Computed values

GGA-PBEsol run on Zr2P2O (C2/m), -3% biaxial strain in the (100) plane finished: cell volume per atom = 17.3 Å³ per atom
r²SCAN run on Al3AsSb2 (P3m1) finished: cell volume per atom = 27.3 Å³ per atom
r²SCAN run on FePtNi2 (P4/mmm) finished: cell volume per atom = 12.3 Å³ per atom
HSE run on CuZr2 (C2/m), at 5 GPa finished: cell volume per atom = 18.8 Å³ per atom; vs experiment: CuZr2 (I4/mmm) at ambient pressure: volume 19.33 Å³/atom (diffraction)